Calculated properties

Calculations on TaPd2Ni [I4/mmm, tetragonal] with EAM (force field) (remark: doubtful: it relaxed to a cell whose proportions differ from the given one's by over 8%) yield a K_0 of 212 GPa.
In the lab, RuO2 (P42/mnm) shows a bulk modulus of 270 GPa (single crystal, high-pressure single-crystal X-ray diffraction). With WC, we obtain for RuO2 [P42/mnm] a K_0 of 287 GPa.
Calculations on W4Cr [R-3m, rhombohedral] with MACE-MPA-0 (machine-learned potential) yield a K_0 of 337 GPa.
With PET-OMat-S (machine-learned potential), we obtain for NbW3 [Immm, orthorhombic] a K_0 of 263 GPa.
With r²SCAN, we obtain for Zn2C [Fm-3m, cubic] a K_0 of 146 GPa.
With PET-OMat-S (machine-learned potential), we obtain for CuGeAsTe [R3m, rhombohedral] a K_0 of 56 GPa.
With PET-OMat-S (machine-learned potential), we obtain for Heusler FeCo2Ge a K_0 of 168 GPa.
With PET-OMat-S (machine-learned potential), we obtain for Ti2Co4IrPt [P4/mmm, tetragonal] (1 + 1 superlattice) a K_0 of 202 GPa.
Experimentally, CuInS2 (chalcopyrite, I-42d) has a bulk modulus of 71.1 GPa. With r²SCAN, we obtain for CuAu-ordered CuInS2 [P-4m2] a K_0 of 74 GPa.
Calculations on HfZrNb4N2 [P21/m] (2 + 2 superlattice) with PET-OMAD-S (machine-learned potential) yield a K_0 of 177 GPa.
Calculations on HfAuGa [F-43m, cubic] with PET-MAD-S 1.6 (machine-learned potential) yield a K_0 of 130 GPa.
With PET-OMat-S (machine-learned potential), we obtain for Cr2TiTe2Se2 [Cm] (1 + 1 superlattice) a K_0 of 48 GPa.
With PET-OMat-S (machine-learned potential), we obtain for TaNbCrMoC2 [P3m1] (1 + 1 superlattice) a K_0 of 228 GPa.
Calculations on BaCrNiAs2 [I-4m2, tetragonal] with SevenNet-0 (machine-learned potential) (remark: doubtful: it relaxed to a cell whose proportions differ from the given one's by over 8%) yield a K_0 of 61 GPa.
Calculations on TiVN2 [P-3m1, trigonal] (3 + 3 superlattice) with PET-OMat-S (machine-learned potential) yield a K_0 of 275 GPa.
Calculations on Cd3Zn3SeSTe4 [P1] (2 + 2 superlattice) with PET-MAD-S 1.6 (machine-learned potential) yield a K_0 of 46 GPa.
With PET-OMAD-S (machine-learned potential), we obtain for Pt2Cu3Au3 [P2/c, monoclinic] (2 + 2 superlattice) a K_0 of 183 GPa.
With SevenNet-l3i5 (machine-learned potential), we obtain for ScHf2P [Cmcm, orthorhombic] a K_0 of 112 GPa.
Calculations on TaWCo8Cu2 [P-4m2, tetragonal] (1 + 1 superlattice) with PET-OMat-S (machine-learned potential) yield a K_0 of 191 GPa.
With PET-OMat-S (machine-learned potential), we obtain for ZrVPt4Ga2 [P-6m2] (1 + 1 superlattice) a K_0 of 176 GPa.
Calculations on Ti2MgZnGa2 [P-6m2, hexagonal] (1 + 1 superlattice) with r²SCAN yield a K_0 of 104 GPa.
Calculations on ScTiAu2 [P2/m, monoclinic] (2 + 2 superlattice) with r²SCAN yield a K_0 of 127 GPa.
Calculations on ordered In0.5Ga0.5P [P3m1, trigonal] (3 + 3 superlattice) with GGA-PBEsol yield a K_0 of 73 GPa.
With PET-OMAD-S (machine-learned potential), we obtain for HfPdRuCu [P4/mmm, tetragonal] (1 + 1 superlattice) a K_0 of 183 GPa.